Simulation summary

When Mg6Zr3Sc5 (space group Amm2) (Amm2 order with 25% unlike pairs) is calculated with MACE-MPA-0 (machine-learned potential), the volume is 23.5 A^3/atom.
We ran PET-OMat-S (machine-learned potential) on Fe2TeS6 (space group P42/mnm) and found that its volume is 19.0 A^3/atom.
When Ba2ScSe4 (space group I4/mmm) is calculated with SevenNet-l3i5 (machine-learned potential), the volume is 31.9 A^3/atom.
When Ta2Ni3PdAu2 (space group I2_12_12_1) is calculated with DFT-PBEsol, the volume is 14.1 A^3/atom.
We ran PET-MAD-S 1.6 (machine-learned potential) on Pb2SnSTe2 (space group I4/mmm) (at 1.5 GPa) and found that its volume is 30.9 A^3/atom.
When PdIn2Br4Cl2 (space group I4/mmm) (-1.5% uniaxial strain along [001]) is calculated with r²SCAN-L, the volume is 28.3 A^3/atom.
When KZn4As3 (space group P4/mmm) is calculated with MACE-MPA-0 (machine-learned potential), the volume is 22.7 A^3/atom.
When stannite-type Cu2CdGeTe4 is calculated with DFT-PBEsol, the volume is 28.1 A^3/atom.
When TiNb2MoS8 (space group Imm2) is calculated with r²SCAN+D3(BJ), the volume is 19.0 A^3/atom.
When A15 niobium stannide (+1% biaxial strain in the (001) plane) is calculated with MACE-MPA-0 (machine-learned potential), the volume is 19.3 A^3/atom. Experimentally, unstrained Nb3Sn (Pm-3n) has a volume of 18.64 Å³/atom (diffraction).
When InTe (space group Fm-3m) is calculated with r²SCAN+rVV10, the volume is 29.8 A^3/atom. In experiments on it, the volume is 29.22 Å³/atom (diffraction).
We ran rev-vdW-DF2 on NbMoSe4 (space group P-3m1) and found that its volume is 21.2 A^3/atom.